| formula | space group | case | functional | remark | result | measured |
|---|---|---|---|---|---|---|
| (112̄0) MgCdAsCl surface | P3m1, no. 156 | thickness t = 8.8 Å | PBEsol+D3 | doubtful: the cells may differ in a second way, such as a distortion that only some of them made, so their differences needn't come from the stated change | valence band maximum below the vacuum level 5.37 eV | - |
| TaNbP2 | Pc | (010) surface, 14.1 Å film | r2SCAN+SOC | doubtful: it includes the strain energy of another functional's geometry | E_surf 2.32 J/m² | - |
| (0001) ω-Ti surface | - | thickness t = 6.5 Å | DFT-PBEsol | - | theoretical band gap Eg 0.00 eV | bulk Ti (P63/mmc): band gap 0 eV (a metal, no gap) |
| (010) CaC₂-II surface | C2/c, no. 15 | thickness t = 6.1 Å | PET-MAD-S 1.6+D3(BJ) (machine-learned potential) | - | E_surf 1.10 J/m² | - |